Computed values

When Co1 Ru2 Sn1 (space group Fm-3m, no. 225) is calculated with r²SCAN, the total magnetic moment per atom is 0.99 μB per atom.
When the (11-20) surface of K1 O2 Sc1 (space group R-3m, no. 166) (thickness t = 9.6 Å) is calculated with GGA-PBEsol, the γ_surf is 1.03 J m-2.
We ran r²SCAN on a neutral Li interstitial (Li(i)) in α-Cr2O3 (40-atom supercell, O-rich conditions) (remark: doubtful: it includes the strain energy of another functional's geometry) and found that its energy of formation is 0.42 eV.
We ran DFT-LDA on a two-dimensional (2D) nanosheet of Mo1 Se1 Te1 (space group P63mc, no. 186) (4 layers thick) (remark: doubtful: the gap is so narrow that the bands may be crossed or inverted) and found that its computed minimum direct band gap is 0.101 eV.
When a substitutional Sn impurity at the Bi site (SnBi) (7-fold site) in Bi2 Mn1 Se4 (space group P-1, no. 2) (1-in-8 replacement) is calculated with GGA-PBEsol (remark: not the ground state), the energy of substitution is -0.20 eV.
We ran GGA-PBEsol on the (001) surface of Fe2GeSi (space group P21) (4.5 Å film) and found that its average nearest-neighbor distance is 2.313 Å, its slab thickness between the outermost nuclei is 3.849 Å and its smallest interatomic separation is 2.295 Å.
When a neutral Li-on-In antisite in LiInTe2 (space group P3m1) (36-atom cell) is calculated with GGA-PBE (remark: doubtful: the moment doesn't fit the electron count, so bands are partly filled on this k-mesh), the total magnetization of the cell is 0.510 Bohr magnetons and the largest atomic spin magnetic moment is 0.138 Bohr magnetons.
When the (100) surface of Ge1 Ni1 Pd1 (space group P4/nmm, no. 129) (thickness t = 9.1 Å) is calculated with GGA-PBE, the γ_surf is 1.46 J m-2.
When Co2 Fe1 Pt1 (space group C2/m, no. 12) is calculated with DFT-LDA (remark: without LO-TO splitting), the ω_max(Γ) is 271 1/cm.
When the (10-10) surface of Ge1 Si1 (space group R-3m, no. 166) (H-terminated 4.6 Å slab) is calculated with r²SCAN, the IP is 5.27 eV.
When C2 Ge1 Si6 Sn3 (space group P3, no. 143) is calculated with PBE0 (remark: doubtful: it includes the strain energy of another functional's geometry), the energy of mixing ΔE_mix (reference states: Si2SnGe and Si2SnC, both in space group P31m) is -55.05 meV/atom.
When the (11-20) surface of Mg1 S2 Zn1 (space group R3m, no. 160) (thickness t = 5.8 Å) is calculated with GGA-PBEsol, the γ_surf is 0.59 J m-2.
We ran GGA-PBEsol on a neutral Sc-on-Al antisite in Sc3AlN4 (space group Pmmm) (under +0.75% of biaxial strain in the (100) plane ({110} on the underlying cubic axes), 32-atom cell, from the pure elements) and found that its energy of formation is -1.99 eV.
When the (010) surface of VNbS4 (space group Cmmm) (4.1 Å film) is calculated with GGA-PBE, the work function φ is 5.35 eV.
We ran HSE06@PBE on Ga1 In3 O6 (space group R3, no. 146) and found that its computed bandgap energy is 2.91 eV.
We ran GGA-PBE on the (010) surface of C5 Hf1 Ta2 V2 (space group Immm, no. 71) (thickness t = 4.4 Å) and found that its work function φ is 3.15 eV.
We ran MACE-MPA-0 (machine-learned potential) on Ga2 In2 P1 Sb3 (space group Cm, no. 8) and found that its ΔEf is -0.14 eV/atom.
When N3 Nb1 Zr2 (space group P-3m1, no. 164) is calculated with r²SCAN, the a is 6.404 Å and the unit-cell parameter c is 7.832 Å.
We ran DFT-LDA on a two-dimensional (2D) nanosheet of Ga1 In1 Se1 Te1 (space group P3m1, no. 156) (3 layers thick) (remark: doubtful) and found that its IP is 5.45 eV.
When Ba substituting for La in LaYCu2Sb4 (space group P4mm) (1 in 4) is calculated with r²SCAN+D3(BJ)-ATM, the density of states within about 0.4 eV of the Fermi energy is 0.295 states/eV per atom.
When cubic CaRuO3 is calculated with r²SCAN, the density of states within about 0.4 eV of the Fermi energy is 0.252 states/eV per atom, the spin polarisation near the Fermi level is -60.03 %, the highest phonon frequency at q = 0 for the cell used in the calculation is 762.1 1/cm and the largest atomic spin magnetic moment is 1.127 Bohr magnetons.
When the (110) surface of zinc-blende GaP (space group F-43m) (5.8 Å film) is calculated with HSE06@PBE, the IP is 5.81 eV. As measured, it has an ionisation energy of 5.95 eV ((110) face).
We ran r²SCAN on L10 PtMn and found that its total magnetic moment per atom is 2.27 μB per atom.
When the (10-10) surface of Ga1 N3 Sc2 (space group P-3m1, no. 164) (thickness t = 5.5 Å) is calculated with GGA-PBE, the IP is 5.32 eV.
We ran MEAM (force field) on C (space group Fd-3m, no. 227) and found that its longitudinal wave speed cL in a polycrystal is 15.33 km/s, its transverse elastic wave velocity in the polycrystal is 9.064 km/s and its elastic Debye temperature θD is 1681 K. Measurements on it find a longitudinal speed of sound of 18350 m/s, or 18.35 km/s (diamond, 293 K), a transverse speed of sound of 12.35 km/s (295 K, Voigt-Reuss-Hill average of measured elastic constants) and a Debye temperature of 2230 K (compiled low-temperature limit).
When the (11-20) surface of C1 Ge1 Nb1 Si1 (space group P3m1, no. 156) (thickness t = 5.5 Å) is calculated with GGA-PBEsol, the work function φ is 3.97 eV.
When a sheet of InGa5Te6 (space group Cm) (1 layer) is calculated with PBE+D3(BJ), the ΔEf is -0.22 eV/atom.
We ran HSE06@PBE on a substitutional N impurity at the S site (NS) (site 1 of 3) in Pt1 S6 Sn2 (space group P-3m1, no. 164) (1-in-24 replacement) and found that its computed largest energy gap near the Fermi level is 1.207 eV, its computed occupied-unoccupied gap is 1.207 eV and its largest atomic spin magnetic moment is 0.286 Bohr magnetons.
We ran PBE+D3(BJ) on a sheet of alpha-MgCl2 (space group R-3m) (3 layers) and found that its average nearest-neighbor distance is 2.501 Å, its distance between the outermost atomic planes is 14.48 Å and its mean layer spacing is 5.862 Å.
We ran GGA-PBEsol on the (110) surface of Mo1 Re2 Ti1 (space group Fm-3m, no. 225) (thickness t = 8.8 Å) and found that its work function φ is 4.39 eV.
When a substitutional Hf impurity at the Cr site (HfCr) in Cr1 H2 (space group Fm-3m, no. 225) (1-in-8 replacement) is calculated with revTPSS (remark: not the ground state; doubtful: it includes the strain energy of another functional's geometry), the energy of substitution is -2.23 eV.
When a substitutional N impurity at the O site (NO) in α-quartz SiO2 (1-in-18 replacement) is calculated with mBJ (remark: doubtful), the computed largest energy gap near the Fermi level is 4.718 eV. Experiment gives undoped SiO2 (quartz, P3121) a band gap of 9.0 eV (approximate).